Calculated properties

CuAl (No. 62) | r2SCAN-L | volume: 13.9 Å³/atom [observed: CuAl (C2/m): volume 14.03 Å³/atom (diffraction)]
CaC2N2Se2 (C2/c) | r2SCAN | volume: 18.9 Å³/atom
ordered Mg<sub>0.5</sub>Zn<sub>0.5</sub>Se (No. 160), ε<sub>biax</sub> = +3% in the (0001) plane | PET-OMat-S (machine-learned potential) | volume: 26.3 Å³/atom
V<sub>2</sub>Ni<sub>3</sub> (No. 139) | HSE06 | volume: 11.3 Å³/atom
Ti3Sn (Pm-3n) | PET-OMAD-S (machine-learned potential) | volume: 17.3 Å³/atom
wurtzite InP, ε<sub>biax</sub> = -1.5% in the (10-10) plane | optB88-vdW | volume: 26.4 Å³/atom [observed: unstrained InP (F-43m): volume 25.41 Å³/atom (diffraction)]
SeTe<sub>2</sub> (No. 1) | HSE06+D3 | volume: 32.5 Å³/atom
HfNb<sub>2</sub> (No. 65) | r2SCAN | volume: 19.4 Å³/atom
Cs<sub>2</sub>LiInI<sub>4</sub> (No. 10) | r2SCAN | volume: 46.2 Å³/atom
InB<sub>3</sub>PSb<sub>3</sub> (No. 25) | r2SCAN | volume: 20.7 Å³/atom
HgSnBiAs (No. 24) | PBEsol | volume: 32.5 Å³/atom
Ga<sub>3</sub>Al<sub>3</sub>P<sub>2</sub>Sb<sub>4</sub> (No. 156), uniaxial strain ∥ [11-20]: +1.5% | PBEsol | volume: 26.0 Å³/atom
Nb<sub>2</sub>NiSi<sub>2</sub> (No. 71) | HISS | volume: 13.9 Å³/atom
chalcopyrite MgSiAs2 (I-42d), +3% biaxial strain in the (001) plane | B3PW91 | volume: 23.9 Å³/atom
BaMg<sub>2</sub>S<sub>3</sub> (No. 164) | PBEsol+D3(BJ) | volume: 20.9 Å³/atom
ScWF<sub>6</sub> (No. 225) | vdW-DF-cx | volume: 16.7 Å³/atom
KLaSe<sub>2</sub> (No. 166) | PET-OMat-S (machine-learned potential) | volume: 32.9 Å³/atom
W4C3 (I4/mmm) | MACE-MPA-0 (machine-learned potential) | volume: 11.3 Å³/atom
Sb<sub>2</sub>Te<sub>3</sub> (No. 43) | HSE06 | volume: 35.3 Å³/atom [observed: Sb2Te3 (R-3m): volume 31.97 Å³/atom (302 K, diffraction)]
ordered InAs<sub>0.4</sub>Sb<sub>0.6</sub> (No. 160) | PBEsol | volume: 32.0 Å³/atom
Ga<sub>2</sub>S<sub>2</sub>Te (No. 9) | r2SCAN | volume: 26.1 Å³/atom
Cs<sub>2</sub>RbGaF<sub>6</sub> (No. 12) | PET-MAD-S 1.6+D3(BJ) (machine-learned potential) | volume: 18.9 Å³/atom
Ti<sub>4</sub>NbWAl<sub>6</sub> (No. 12) | PBEsol | volume: 15.7 Å³/atom
KHS (No. 1) | GAM | volume: 22.6 Å³/atom